First-principles data

* TaTiRu6 intermetallic (space group No. 123): BEEF-vdW calculated band gap 0.00 eV
* HfMoSi2C4 (space group P3m1): HSE03 calculated band gap 0.00 eV
* HfRh2Ga (space group I4/mmm): OFR2 calculated band gap 0.00 eV
* lanthanum tungsten nitride LaWN3 (space group No. 26), lattice fixed to that of YWN3: HSE06 calculated band gap 2.24 eV [measured: unstrained LaWN3 (R3c): band gap = 1.2 eV (powder)]
* platinum silicide Pt2Si (space group No. 225): r²SCAN calculated band gap 0.00 eV
* La2SeO5 (space group No. 39), external pressure of 2 GPa: TPSSh calculated band gap 4.40 eV
* In4SbPBi2 (space group I-4), +3% biaxial strain in the (001) plane, other dimensions held: r²SCAN calculated band gap 0.00 eV
* Ta4Mo intermetallic (space group No. 166), +2.25% uniaxial deformation along [11-20], cell otherwise fixed: HISS calculated band gap 0.00 eV